When rhombohedral NdBO<sub>3</sub> in R-3c is calculated with r2SCAN (remark: 4f levels left out), the theoretical band-gap energy is 5.25 eV. When rhombohedral Ge<sub>2</sub>Se<sub>3</sub> in R-3m is calculated with r²SCAN+rVV10, the average volume per atom is 22.1 A^3/atom. We ran r2SCAN on tetragonal Sc<sub>2</sub>Pt<sub>2</sub>GeTe in I-42d and found that its rigidity modulus is 50 GPa and its modulus of elasticity is 131 GPa. We ran r²SCAN+rVV10 on tetragonal BaInSbF in P4/nmm and found that its average volume per atom is 26.7 A^3/atom. We ran r2SCAN on hexagonal LaTaSi<sub>2</sub>N<sub>4</sub>S in P-6c2 and found that its average volume per atom is 15.1 A^3/atom. We ran r2SCAN on C40 NbSi2 in P6222 and found that its bulk modulus is 184 GPa. In experiments on it, the bulk modulus is 191.5 GPa (single crystal, resonant ultrasound spectroscopy). When tetragonal Cu<sub>2</sub>CdSiTe<sub>4</sub> in I-4 (temperature: 300) is calculated with Boltzmann equation in r²SCAN, the Tr(κ<sub>L</sub>)/3 at 300 K from DFT (r2SCAN) and the Boltzmann transport equation is 3.49 W/m·K, the lowest principal lattice thermal conductivity at 300 K from the phonon Boltzmann equation with r2SCAN force constants is 3.25 W/m·K, the highest-to-lowest directional ratio of lattice thermal conductivity κ<sub>l</sub> at 300 K obtained by solving the BTE with r2SCAN force constants is 1.11, the mean ratio of phonon line width to phonon frequency at 300 K (DFT-BTE, r2SCAN) is 1.63 % and the proportion of κ<sub>L</sub> due to wave-like phonon tunnelling at 300 K (Boltzmann equation, r2SCAN) is 2.33 %. We ran r²SCAN+rVV10 on Cd5Hg3As4Br4 in #25 and found that its average effective mass of the heavier carrier is 0.55 m_e.